crystal	space group	system	observed	functional	remark	result
monoclinic BeCuGaTe₃	Cm	-	-	PBEsol	-	effective mass of electrons 0.18 m_e
monoclinic K₂LaBiSe₄	P2/m	-	-	evGW0@r2SCAN	-	calculated E_g 2.83 eV
hcp Au	P6₃/mmc	-	volume 17.77 Å³/atom (diffraction)	PBEsol	-	average volume per atom 17.0 A^3/atom
Ta2FeCoNi4	Cmmm	-	-	PBEsol+SOC	-	density of states N(E) averaged over approximately E_F ± 0.2 eV 0.920 states/eV per atom; largest on-site spin moment 1.619 μ_B; max. abs. orbital moment on a single atom 0.071 μ_B
tetragonal Ca₂RuN₂	I4/mmm	-	-	LDA	-	average volume per atom 14.8 A^3/atom
orthorhombic HgMgSe₂	Pmc2₁	ε_biax = +3.6% in the (001) plane, all other strains zero	-	PBEsol	-	energy difference ΔE with respect to the unstrained lattice 22.55 meV atom⁻¹; average in-plane normal stress (+ tensile, − compressive) 3.397 GPa
hexagonal Mo₅WH₆	P6̄2m	-	-	r2SCAN	-	mass density 10.63 g cm⁻³; average nearest-neighbor distance ⟨d_NN⟩ 2.057 Å; lattice constant a 5.044 Å; cell parameter along the c axis 4.748 Å; mean W–neighbor distance (6 nearest neighbors) 2.055 Å; mean Mo–neighbor distance (6 nearest neighbors) 2.059 Å
tetragonal In₃Al₂P₅	I4̄m2	under biaxial strain of -1% in the (001) plane	-	PET-OMat-S (machine-learned potential)	-	energy difference ΔE with respect to the unstrained lattice 1.535 meV atom⁻¹; average in-plane normal stress (+ tensile, − compressive) -1.031 GPa
Cu2CdSiSSe3	Cm	+1.6% uniaxial strain along [100]	-	LDA	-	average volume per atom 20.8 A^3/atom
Hf2AlO	P63/mmc	on the lattice of Ti2AlO	-	WC	-	density of states N(E) averaged over approximately E_F ± 0.2 eV 0.428 states/eV per atom
tetragonal Pt₂AgCu₅	P4/mmm	-	-	r2SCAN+SOC	-	ΔH_f -0.08 eV atom⁻¹
orthorhombic Sr₂HfO₄	Pbam	under biaxial strain of +3% in the (001) plane	-	r2SCAN	-	average volume per atom 15.5 A^3/atom
tetragonal ScTiPtGa	P4mm	-	-	PBEsol	without LO-TO splitting	highest-frequency Γ mode without LO–TO splitting 257 cm^-1
Mg3Au2In	P4/mmm	-	-	PBEsol	-	lowest Γ-point phonon frequency excluding acoustic modes (imaginary reported as negative) 52.78 cm^-1; basal-plane resistivity due to electron-phonon scattering at 300 K 7.019 μΩ·cm; phonon-induced electrical resistivity in the c direction at 300 K 8.769 μΩ·cm; λ_e-ph 0.439; conduction-electron mean free path at 300 K 12.98 nm
trigonal Rb₃ClI₂	P3̄m1	-	-	PBEsol	-	elastic-constant Debye temperature T_D 125.3 K
SrCaN4	C2	-1% uniaxial strain along [010]	-	MACE-MPA-0 (machine-learned potential)	-	lowest Γ-point phonon frequency excluding acoustic modes (imaginary reported as negative) 69.15 cm^-1